Experiment gives CdSe (P63mc) a C33 of 83.6 GPa (hexagonal), a C44 of 13.15 GPa (single crystal, 300 K), a Poisson's ratio of 0.38 (polycrystal, 295 K, from pulse-echo speeds of sound), a longitudinal speed of sound of 3.57 km/s (single crystal, low temperature, resonant Brillouin scattering), a transverse speed of sound of 1.54 km/s (single crystal, 300 K, piezoelectrically active shear mode) and a Debye temperature of 181 K.
Q: What does LDA give for wurtzite CdSe [P63mc]?
A: The elastic constant C33 is 90.55 GPa, the elastic constant C44 is 13.27 GPa, the polycrystalline Poisson's ratio ν (Hill average) is 0.376, the polycrystalline longitudinal sound velocity is 3.674 km s⁻¹, the isotropic aggregate VS is 1.636 km s⁻¹ and the Debye temperature (elastic) is 182.4 K.

Q: What does PBE give for trigonal CdZnS2 [P3m1, #156]?
A: The elastic constant C33 is 110.3 GPa, the elastic constant C44 is 19.22 GPa, the polycrystalline Poisson's ratio ν (Hill average) is 0.333, the polycrystalline longitudinal sound velocity is 4.519 km s⁻¹, the isotropic aggregate VS is 2.262 km s⁻¹ and the Debye temperature (elastic) is 264.8 K.